Simulation summary

[Boltzmann equation in PET-MAD, on a structure that the potential relaxed and DFT didn't] triclinic MgAl3SiP5 (P1, no. 1), temperature: 300: share of the lattice thermal conductivity that is tunnelling between modes at 300 K by the Boltzmann equation in a learned potential = 0.32 %, share of the heat-carrying phonons' scattering that is by four-phonon collisions at 300 K by the Boltzmann equation in a learned potential = 5.6 %, free path beyond which half of the heat is carried at 300 K by the Boltzmann equation in a learned potential = 227.5 nm, lattice thermal conductivity along a at 300 K by the Boltzmann equation in a learned potential = 41.65 W/(m K), lattice thermal conductivity along b at 300 K by the Boltzmann equation in a learned potential = 44.46 W/(m K), lattice thermal conductivity along c at 300 K by the Boltzmann equation in a learned potential = 42.40 W/(m K)
[PBEsol] cubic NiGe3 (Im-3, no. 204): volume = 17.6 Å³ per atom
[r2SCAN] cubic Pd3Cu12Si4 (I-43d, no. 220): density = 8.49 g/cm³, energy above competing phases = 63 meV/atom, cohesive energy = 4.24 eV/atom, states at Fermi level = 0.28 per eV per atom
[r2SCAN] rhombohedral CaPrNiAlO6 (R3, no. 146) (remark: 4f moments left out): net magnetic moment = 0.00 μB per atom
[r²SCAN+U] monoclinic Ag2Zn2Fe(PO4)3 (Cc, no. 9): bulk modulus = 132 GPa
[r²SCAN+rVV10] TlIn7S8 (R3m): volume = 26.5 Å³ per atom
[r2SCAN] cubic CuAuBe2 (Fm-3m, no. 225): shear modulus = 57 GPa, Young's modulus = 154 GPa
[DD-r²SCANH with spin-orbit coupling] ZnCoRhO4 (Imma): theoretical band gap = 2.46 eV
[r²SCAN+rVV10] O3-sodium cobalt oxide: volume = 9.2 Å³ per atom
[r2SCAN] wolframite-type manganese(II) molybdate: density = 5.32 g/cm³, energy above competing phases = -58 meV/atom, cohesive energy = 5.53 eV/atom [observed: MnMoO4 (α, C2/m): density 4.02 g/cm³]
[PBEsol] B2 CuBe(2 1 0) slab: surface energy = 2.26 J/m²
[r2SCAN] monoclinic MgZn5Be4S10 (Cm, no. 8): formation energy = -1.11 eV per atom
[Boltzmann equation in r²SCAN+rVV10] orthorhombic LiGa6Si (Imma, no. 74): mean width of the phonons, as a share of their frequency, at 300 K by the Boltzmann equation in r2SCAN = 9.93 %
[a photodiode's simulation (drift-diffusion from r²SCAN and HSE06, with an input set by hand)] HP3-silicon(IV) sulfide, wavelength: 248, thickness: 2000, diameter: 50, bias: 3, gap: HSE06, bands: semilocal, shift: 0.4 (remark: with an input set by hand): photodiode bandwidth = 4.60 GHz, quantum efficiency at 248 nm = 92 %, bandwidth-efficiency product = 4.22 GHz, saturation current density = 645.2 A/cm²
[r2SCAN] cubic chromium(III) nitride: bulk modulus = 267 GPa [observed: bulk modulus 257 GPa (powder, 300 K, synchrotron X-ray diffraction in a large-volume press)]
[r²SCAN+rVV10] orthorhombic DyScSe3 (Pnma, no. 62): bulk modulus = 70 GPa